Simulation summary

In3AsSb2 (P3m1), (11-20) surface, 4.5 Å film / GGA-PBE / calculated E_g: 1.33 eV
PtNiSi(112̄0) surface (P3m1), t_film = 7.8 Å / RPBE / calculated E_g: 0.00 eV [experiment: bulk PtNiSi (P-62m): band gap 0 eV (metallic, no gap)]
ScGaN₂(101̄0) surface (R3̄m), t_film = 5.4 Å / HSE / calculated E_g: 1.78 eV
B2NAs (R3m) / GGA-PBEsol / calculated E_g: 0.00 eV